{"formula": "trigonal As1 Ga1 In1 P1", "sg": "P3m1, trigonal", "case": "(0001)-plane biaxial strain: -2.4%, cell clamped out of plane", "xc": "MACE-MPA-0 (machine-learned potential)", "lowest optical phonon at the zone centre (negative if imaginary) [cm⁻¹]": 57.28}
{"formula": "monoclinic Al1 In6 N3 Sb4", "sg": "Cm, monoclinic", "case": "under 0.5 GPa", "xc": "PET-OMAD-S (machine-learned potential)", "volume [Å³/atom]": 24}
{"formula": "L21 AuAgZn2", "case": "(001) in-plane biaxial strain of +1.6%", "experimental value": "unstrained AuAgZn2 (Fm-3m): volume 15.60 Å³/atom (diffraction)", "xc": "PBEsol", "volume [Å³/atom]": 15}
{"formula": "orthorhombic O4 P1 Ta1", "sg": "Cmcm, orthorhombic", "xc": "PBE", "remark": "without LO-TO splitting", "highest zone-center phonon frequency [cm-1]": 1031}
{"formula": "rhombohedral C7 Si6 Sn1", "sg": "R3m, rhombohedral", "case": "shear strain of +4.5% between the [0001] and [1-100] directions", "xc": "CHGNet 0.3.0 (machine-learned potential)", "energy relative to the unstrained cell [meV/atom]": 4.219, "shear stress [GPa]": 2.605}
{"formula": "trigonal Al1 Ga2 N4 Sc1", "sg": "P3m1, trigonal", "xc": "PBE", "lowest optical phonon at the zone centre (negative if imaginary) [cm⁻¹]": 93.59, "mean electronic relative permittivity": 5.954}
{"formula": "orthorhombic Ag2 Cu1 Sn1", "sg": "Pmn21, orthorhombic", "xc": "SevenNet-0 (machine-learned potential)", "formation energy [eV/atom]": 0.0}
{"formula": "rhombohedral germanium(II) sulfide", "sg": "R3m, rhombohedral", "case": "(0001) in-plane biaxial strain of -1.5%", "xc": "PBE", "energy relative to the unstrained cell [meV/atom]": 2.823, "mean in-plane stress, positive in tension [GPa]": -1.406}
{"formula": "monoclinic Mg1 O3 Zn2", "sg": "Cm, monoclinic", "case": "Cm atomic arrangement with 44% mixed pairs", "xc": "PBE", "remark": "doubtful: it includes the strain energy of another functional's geometry", "formation energy [eV/atom]": -1.8}
{"formula": "Fe3Si", "sg": "Pm-3n", "experimental value": "Fe3Si (Fm-3m): volume 11.34 Å³/atom (diffraction)", "xc": "SevenNet-l3i5 (machine-learned potential)", "volume [Å³/atom]": 11}
{"formula": "monoclinic Sn1 Te4 Zr1", "sg": "P2/m, monoclinic", "xc": "LDA", "formation energy [eV/atom]": -0.5}
{"formula": "rock-salt tin monotelluride", "case": "(0001)-plane biaxial strain: +2.25%, cell clamped out of plane", "xc": "PBE", "lowest optical phonon at the zone centre (negative if imaginary) [cm⁻¹]": 12.27}
{"formula": "trigonal Al4 S1 Se2 Te1", "sg": "P3m1, trigonal", "case": "uniaxial strain ε = +1.6% along [1-100]", "xc": "PBE+D3(BJ)", "lattice constant a [Å]": 3.812, "lattice constant c [Å]": 16.29, "density [g/cm³]": 3.480, "mean distance to the nearest neighbour [Å]": 2.474, "shortest distance from Te to its first shell of neighbours [Å]": 2.608, "longest distance from Te to its first shell of neighbours [Å]": 2.613}
{"formula": "SrGaAl2Si", "sg": "P-3m1", "xc": "PBE", "bulk modulus [GPa]": 51}
{"formula": "alpha-CsSnI3", "sg": "Pm-3m", "case": "+1.2% uniaxial strain along [111]", "experimental value": "unstrained CsSnI3 (Pnma): volume 43.59 Å³/atom (300 K, diffraction)", "xc": "WC", "volume [Å³/atom]": 47}
{"formula": "cubic Li1 Sb1 Te2", "sg": "Fd-3m, cubic", "xc": "PBEsol", "formation energy [eV/atom]": -0.4}
{"formula": "rhombohedral Ga1 In1 N2", "sg": "R3m, rhombohedral", "experimental value": "In0.5Ga0.5N (alloy, wurtzite, P63mc): band gap 1.75 eV (film, 295 K, optical absorption)", "xc": "HSEsol", "computed band gap [eV]": 1.2}
{"formula": "trigonal B2 N3 Sc1", "sg": "P3m1, trigonal", "xc": "PBEsol", "computed smallest direct gap [eV]": 1.299}
{"formula": "MgGePb2N4", "sg": "I-4", "xc": "LDA", "density [g/cm³]": 7.934, "mean distance to the nearest neighbour [Å]": 2.011, "lattice constant a [Å]": 5.131, "lattice constant c [Å]": 9.020, "mean distance from the Pb site to its 4 nearest neighbours [Å]": 2.322}
{"formula": "rhombohedral GST-124", "sg": "R3m, rhombohedral", "case": "shear strain of +1.8% between the [1-100] and [11-20] directions", "xc": "rev-vdW-DF2", "remark": "doubtful: the gap is so narrow that the bands may be crossed or inverted", "computed band gap [eV]": 0.1}
{"formula": "pyrite-type osmium(IV) sulfide", "sg": "Pa-3, cubic", "experimental value": "formation enthalpy -35 kcal/mol (298 K)", "xc": "PBE", "remark": "doubtful: it includes the strain energy of another functional's geometry", "formation energy [eV/atom]": -0.4}
{"formula": "tetragonal Ge2 Pb1 Sn1", "sg": "P-4m2, tetragonal", "case": "uniaxial ε_[100] = +1.5%, ε⊥ = 0", "xc": "MACE-MPA-0 (machine-learned potential)", "energy relative to the unstrained cell [meV/atom]": 1.206, "uniaxial stress, positive in tension [GPa]": 0.825}
{"formula": "2H-carborundum", "sg": "P63mc, hexagonal", "case": "from an initial WZ structure", "experimental value": "SiC (cubic, F-43m): smallest direct gap 6.0 eV (300 K)", "xc": "PBE", "computed smallest direct gap [eV]": 3.942}
{"formula": "orthorhombic Fe1 Se3 Th1", "sg": "Cmcm, orthorhombic", "xc": "SevenNet-l3i5 (machine-learned potential)", "shear modulus (Hill average) [GPa]": 34.10, "Young's modulus (Hill average) [GPa]": 92.52, "Poisson's ratio (Hill average)": 0.356, "longitudinal speed of sound in a polycrystal [km/s]": 4.243, "transverse speed of sound in a polycrystal [km/s]": 2.004, "elastic Debye temperature [K]": 245.2}
{"formula": "tetragonal C1 Hf1 N1 Nb1", "sg": "P4/mmm, tetragonal", "xc": "PET-MAD-S 1.6 (machine-learned potential)", "volume [Å³/atom]": 11}
{"formula": "orthorhombic Hg2 S3 Se1 Zn2", "sg": "Pmm2, orthorhombic", "case": "uniaxial strain ε = +1.6% along [100]", "xc": "PBE", "remark": "doubtful: the gap is so narrow that the bands may be inverted", "mean electron effective mass [m_e]": 0.04}
{"formula": "monoclinic In1 Li2 O4 V1", "sg": "P2/m, monoclinic", "xc": "SevenNet-0 (machine-learned potential)", "remark": "without LO-TO splitting", "highest zone-center phonon frequency [cm-1]": 507}
{"formula": "CoIrSi2", "sg": "P21", "xc": "MACE-MPA-0 (machine-learned potential)", "remark": "without LO-TO splitting", "highest zone-center phonon frequency [cm-1]": 409}
{"formula": "monoclinic Ge1 Hf3 O8", "sg": "C2, monoclinic", "xc": "r2SCAN+rVV10", "remark": "doubtful", "hole mass (harmonic mean over directions) [m_e]": 1.940}
{"formula": "monoclinic Al3 As1 Bi3 In1", "sg": "Cm, monoclinic", "case": "(001) in-plane biaxial strain of -1.2%", "xc": "PBEsol", "volume [Å³/atom]": 30}
{"formula": "tetragonal Ga8 Ho1 Ni4", "sg": "I4/mmm, tetragonal", "xc": "PBE", "formation energy [eV/atom]": -0.4}
{"formula": "AuBS2", "sg": "P3m1", "xc": "r2SCAN", "computed band gap [eV]": 0.3}